Computed values

When MgB2ZrO6 (R-3) (-1.5% biaxial strain in the (0001) plane) is calculated with PBEsol, the volume is 9.7 Å^3/atom. We ran PBEsol on CoAuCu2Sn4 (P3m1, No. 156) (-2% uniaxial strain along [11-20]) and found that its volume is 18.6 Å^3/atom. As measured, unstrained HfO2 (monoclinic, P21/c) has a smallest direct gap of 5.61 eV (powder, 300 K, diffuse reflectance). When monoclinic HfO2 (P21/c) (-1.5% biaxial strain in the (100) plane) is calculated with PBE0, the calculated minimum direct band gap is 6.341 eV. When MoCrGe2S2 (P2/m, No. 10) (-3% biaxial strain in the (001) plane) is calculated with PBEsol, the calculated band-gap energy is 0.00 eV. We ran PBEsol on HfMo2TiO8 (P2/m) and found that its electronic density of states near the Fermi level (within about 0.4 eV) is 0.443 states/eV per atom, its near-EF spin polarization is 73.40 % and its maximum site-projected spin moment is 0.949 μB. We ran HSE06@PBE on orthorhombic CaHfO3 (+1.5% biaxial strain in the (100) plane) and found that its calculated minimum direct band gap is 6.394 eV. When a freestanding sheet of MoSTe (-1% biaxial strain in its plane) is calculated with Stillinger-Weber (force field) (remark: without LO-TO splitting), the highest optical phonon frequency at Γ is 486 cm^-1. We ran rev-vdW-DF2 on GeF2 (Pnma) (+3% uniaxial strain along [010]) and found that its average electron effective mass is 1.04 m_0.